Calculated properties

With r²SCAN with independent particles and G0W0's gap, we obtain for B1 LiF (r2SCAN-optimized structure) an electronic part of the relative permittivity (ε_el) of 1.80. When it is measured, the electronic permittivity is 1.92 (square of refractive index).
Calculations on chalcopyrite-type ZnSiP2 with HSEsol yield an electronic part of the relative permittivity (ε_el) of 9.00. Measurements on ZnSiP2 (I-42d) find an electronic permittivity of 9.6 (in the basal plane).
With RPBE, we obtain for rock-salt BaSe an electronic part of the relative permittivity (ε_el) of 5.01. When it is measured, the electronic permittivity is 4.97 (rock-salt).
Calculations on chalcopyrite-type ZnSnSb2 (geometry optimized at the r²SCAN+rVV10 level) with r²SCAN+rVV10 with independent particles and HSE06's gap yield an electronic part of the relative permittivity (ε_el) of 15.4.
Calculations on wolframite-type MgMoO4 (space group P2/c) with PBE+D3 yield an electronic part of the relative permittivity (ε_el) of 4.81.
With HSE06+D3, we obtain for cubic BaSnO3 (space group Pm-3m) an electronic part of the relative permittivity (ε_el) of 4.05. When BaSnO3 (Pm-3m) is measured, the electronic permittivity is 3.39 (cubic perovskite, single crystal).
Calculations on FeBr2 (space group P-3m1) (using the Hubbard-U-corrected r2SCAN-rVV10 structure) with DFT-HSE06 (remark: on the structure from r²SCAN+U+rVV10) yield an electronic part of the relative permittivity (ε_el) of 3.93.
With DFT-PBE, we obtain for columbite MgNb2O6 an electronic part of the relative permittivity (ε_el) of 4.86.
With revPBE+D3, we obtain for α′-NaV2O5 an electronic part of the relative permittivity (ε_el) of 7.39. Experiment gives it an electronic permittivity of 4.9 (single crystal, along a, 300 K, oscillator fit to infrared reflectivity).
Calculations on zinc-blende GaSb with HSE06+D3 yield an electronic part of the relative permittivity (ε_el) of 13.2. Experimentally, it has an electronic permittivity of 14.44 (300 K, reflectance and oscillator fit).
With revPBE+D3, we obtain for thortveitite-type Mn2P2O7 (space group C2/m) (remark: D3 may have made this false) an electronic part of the relative permittivity (ε_el) of 3.42.
With PBE+D3, we obtain for 1:2 ordered perovskite Ba3MgTa2O9 an electronic part of the relative permittivity (ε_el) of 4.58.
With revPBE, we obtain for Ba2ZnSi2O7 (space group C2/c) an electronic part of the relative permittivity (ε_el) of 3.10.
Calculations on Bi2ZnB2O7 (space group Pba2) with r²SCAN+D3 yield an electronic part of the relative permittivity (ε_el) of 4.30.
Calculations on ordered Ba0.9Sr0.1TiO3 (space group P4) with r²SCAN0 yield an electronic part of the relative permittivity (ε_el) of 4.74.
With r²SCAN with independent particles and G0W0's gap, we obtain for rock-salt CaS (r2SCAN-optimized structure) an electronic part of the relative permittivity (ε_el) of 4.09.
Calculations on spinel Na2MoO4 with r²SCAN0 yield an electronic part of the relative permittivity (ε_el) of 2.67.
With HSE06+D3, we obtain for spinel CdCr2O4 (space group Fd-3m) an electronic part of the relative permittivity (ε_el) of 4.44. Measurements on it find an electronic permittivity of 4.6 (cubic spinel, single crystal, infrared reflectivity fit).
Calculations on orthorhombic perovskite SmScO3 with B3LYP yield an electronic part of the relative permittivity (ε_el) of 4.19.
Calculations on BaLa2ZnO5 (space group I4/mcm) with B3LYP yield an electronic part of the relative permittivity (ε_el) of 4.09.
Calculations on Ni3(BO3)2 kotoite with DFT-HSE06 yield an electronic part of the relative permittivity (ε_el) of 3.61.
With DFT-PBE, we obtain for BaSO4 (space group Pnma) an electronic part of the relative permittivity (ε_el) of 2.81.
With DFT-r2SCAN, we obtain for zinc-blende InP (space group F-43m) (geometry optimized at the r²SCAN+rVV10 level) an electronic part of the relative permittivity (ε_el) of 9.62. Experimentally, InP (F-43m) has an electronic permittivity of 9.79 (zincblende).
Calculations on scheelite-type BaWO4 (geometry optimized at the r²SCAN+rVV10 level) with DFT-r2SCAN yield an electronic part of the relative permittivity (ε_el) of 3.32.